First-principles data

Calculations on KReCl6 in R-3 with DFT (PBEsol) yield a formation energy per atom of -1.02 eV per atom.
With DFT (PBEsol), we obtain for zircon-type hafnium silicate (ε_[001] = +0.5%, uniaxial) an atomic volume of 10.7 Å³ per atom. In the lab, unstrained HfSiO4 (I41/amd) shows a volume of 10.73 Å³/atom (diffraction).
With DFT (PBEsol), we obtain for LiRhSe2 in R-3m a formation energy per atom of -0.69 eV per atom.
With r2SCAN meta-GGA, we obtain for NiCo2SiGe in P-6m2 (at 6 GPa) a c-axis resistivity–mean free path product of 14.68 10⁻¹⁶ Ω m².
Calculations on w-boron nitride (ε_[11-20] = -3%, uniaxial) with DFT (PBEsol) yield an elastic strain energy of 16.57 meV/atom and a σ (uniaxial, tension positive) of -30.41 GPa.
With vdW-DF3-opt2, we obtain for BeCd3Se2Te2 in Pmm2 an atomic volume of 28.6 Å³ per atom.
Calculations on D019 Fe3Sn in P63/mmc (+2.4% biaxial strain in the (0001) plane) with PBEsol+DMFT yield a long-time d-shell moment in the paramagnet (maximum over sites) of 1.973 Bohr magnetons and a largest unscreened (instantaneous) d-shell local moment of 2.430 Bohr magnetons.
Calculations on Ga2In2TeS3Se2 in P1 with HSE06 hybrid DFT yield a formation energy per atom of -0.63 eV per atom.
Calculations on Pb3HgSTe3 in Amm2 with DFT (PBEsol) yield an isotropic aggregate V_S of 1.460 km/s and a Debye characteristic temperature from elastic data of 153.1 K.
Calculations on TaRuNi4 in F-43m with HSE06 hybrid DFT yield a theoretical E_gap of 0.00 eV.
Calculations on CsAgMgTe2 in I-4m2 with r2SCAN meta-GGA yield a theoretical E_gap of 2.21 eV.
Calculations on BaAgBi in P63/mmc with r2SCAN meta-GGA yield a softest optical mode frequency at q = 0 (negative if unstable) of 40.40 cm⁻¹.
With r²SCAN+rVV10, we obtain for BaIrCoB2 in I-4m2 an atomic volume of 16.3 Å³ per atom.
Calculations on scheelite-type SrMoO4 in I41/a (+0.75% biaxial strain in the (001) plane) with PET-MAD-S 1.6 (machine-learned potential) yield an elastic strain energy of 0.669 meV/atom and an average in-plane stress (tensile positive) of 0.988 GPa.
With MACE-MPA-0 (machine-learned potential), we obtain for Ni6Ga4MgAl in I4/mmm an elastic stiffness c44 of 81.78 GPa, a Poisson's ratio (Voigt–Reuss–Hill average) of 0.365, a longitudinal sound velocity v_l (polycrystalline) of 5.168 km/s, an isotropic aggregate V_S of 2.384 km/s and a Debye characteristic temperature from elastic data of 343.5 K.
Calculations on Sn4TiS4Se6 in P3m1 (under biaxial strain of +1.5% in the (0001) plane) with SevenNet-l3i5+D3(BJ) (machine-learned potential) yield an atomic volume of 23.9 Å³ per atom.
With DFT (PBEsol), we obtain for V2Ag3Zn in P4/mmm (remark: not the ground state; doubtful; without LO-TO splitting) a highest Γ-point phonon frequency of 236 cm⁻¹.
Calculations on Cd4Hg4S7Se in P3m1 with Stillinger-Weber (force field) yield a bulk modulus K of 64 GPa.
Calculations on A15 niobium-tin with MACE-MPA-0 (machine-learned potential) yield an atomic volume of 19.0 Å³ per atom. In experiments on Nb3Sn (Pm-3n), the volume is 18.64 Å³/atom (diffraction).
Calculations on InGaAlBAsN3 in P1 with PET-MAD-S 1.6 (machine-learned potential) yield an isotropic aggregate V_S of 3.732 km/s and a Debye characteristic temperature from elastic data of 531.8 K.
Calculations on Ga2AlTe3 in C2/m with r²SCAN+D3(BJ) yield an atomic volume of 30.9 Å³ per atom.
Calculations on Au2AsPO8 in C2 (uniaxial strain ∥ [010]: +3.6%, transverse dimensions constant) with DFT (PBEsol) yield an elastic strain energy of 1.376 meV/atom and a σ (uniaxial, tension positive) of 0.806 GPa.
With DFT (PBEsol), we obtain for magnesium gallate in Cmcm a softest optical mode frequency at q = 0 (negative if unstable) of 52.41 cm⁻¹, an ε_∞ (isotropic average) of 4.204 and an isotropically averaged refractive index n(λ → ∞) of 2.050. Experiment gives MgGa2O4 (spinel, Fd-3m) a refractive index of 1.88 (single crystal, at 600 nm, ellipsometry).
Calculations on TaNbAsSb in Pc with PET-OMAD-S (machine-learned potential) (remark: without LO-TO splitting) yield a highest Γ-point phonon frequency of 295 cm⁻¹.
With WC, we obtain for Ba2AlTaO6 in Fm-3m (at 5 GPa) a theoretical minimum direct energy gap of 3.646 eV.
With DFT (PBEsol), we obtain for stannite Cu2CdGeTe4 an atomic volume of 27.9 Å³ per atom.
With HSE06 hybrid DFT, we obtain for Cd2HgSe3 in Cc (+0.75% biaxial strain in the (001) plane) a theoretical E_gap of 0.88 eV.
Calculations on tetragonal Fe2B in I4/mcm with DFT (PBEsol) yield a softest optical mode frequency at q = 0 (negative if unstable) of 165.5 cm⁻¹.
Calculations on Pb6SSe3Te2 in C2/m with PBE0+SOC yield a theoretical minimum direct energy gap of 0.776 eV.
Calculations on InB6P7 in Imm2 with DFT (PBEsol) yield a bulk modulus K of 142 GPa.
Calculations on CaIrRhO6 in P312 with DFT (PBEsol) yield a density of states within about 0.2 eV of the Fermi energy of 0.732 states/eV per atom, an electron spin polarization in an energy window around E_F of 58.33 %, a VRH shear modulus G of 42.04 GPa, a modulus of elasticity (Hill average) of 111.0 GPa, an elastic stiffness c11 of 220.2 GPa and an elastic stiffness c12 of 128.6 GPa.
With PET-MAD-S 1.6 (machine-learned potential), we obtain for RaPbTeO6 in P312 an elastic stiffness c44 of 40.34 GPa, a Poisson's ratio (Voigt–Reuss–Hill average) of 0.290, a longitudinal sound velocity v_l (polycrystalline) of 4.223 km/s, an isotropic aggregate V_S of 2.297 km/s and a Debye characteristic temperature from elastic data of 295.4 K.